Computed values

We ran sX-LDA on Cu2ZnSiTe4 (space group P1) and found that its calculated band gap E_g is 0.81 eV. Experimentally, Cu2ZnSiTe4 (stannite, I-42m) has a band gap of 1.47 eV (300 K, direct).
When the calcium magnesium fluoride Ca3MgF8 (space group Immm) is calculated with HSE06, the atomic volume is 14.7 A^3/atom.
When zinc substituting for silver (ZnAg) (6-fold site) in intermetallic BaAg2Bi2 (space group P-1) (1 in 12) is calculated with HSE06, the density of states N(E) averaged over approximately E_F ± 0.4 eV is 0.222 states/eV per atom.
We ran r2SCAN on germanium substituting for indium (GeIn) in intermetallic Ba5Pt2In (space group Fmmm) (1 in 4) and found that its substitution energy E_sub is -0.24 eV.
We ran r2SCAN on the (010) surface plane of barium rhodium silicide BaRh2Si2 (space group P2_1/c) (10.0 Å film) and found that its workfunction is 3.36 eV.
When CdPtGe (space group Pnma) is calculated with WC, the density of states N(E) averaged over approximately E_F ± 0.4 eV is 0.335 states/eV per atom.
When Lu2HfIn5 (space group Cmmm) is calculated with HSE06, the density of states N(E) averaged over approximately E_F ± 0.4 eV is 0.517 states/eV per atom and the energy relative to the composition-weighted average of Lu3In5 and Hf3In5 in their Cmmm forms is 24.24 meV/atom.
When the neutral selenium vacancy (VSe) (site 2 of 2) in Ge8SSe2Te5 (space group P1) (48-atom cell) is calculated with HSE06, the calculated gap between the highest occupied and lowest unoccupied levels is 0.000 eV.
We ran sX-LDA on the InSbTe2(11-20) surface (space group R3m) (4.3 Å film) and found that its calculated band gap E_g is 1.16 eV.
We ran r2SCAN+rVV10 on copper substituting for zinc (CuZn) (site 1 of 2) in ordered Cd0.2Zn0.8O (space group I-4m2) (1 in 20) and found that its net spin magnetic moment per cell is 1 μB and its highest spin magnetic moment among all atomic sites is 0.659 μB.
When the (0001) surface plane of tin antimonide SnSb3 (space group R-3m) (11.0 Å film) is calculated with r2SCAN-L (remark: doubtful: it includes the strain energy of another functional's geometry), the E_surf is 0.22 J m-2.
We ran HSE06 on hafnium substituting for tin (HfSn) in 4H-stannic sulfide (25% Hf) and found that its calculated largest E_g near the Fermi energy is 1.997 eV and its calculated gap between the highest occupied and lowest unoccupied levels is 1.997 eV. As measured, undoped SnS2 (4-layer polytype, P63mc) has a band gap of 2.22 eV (optical absorption).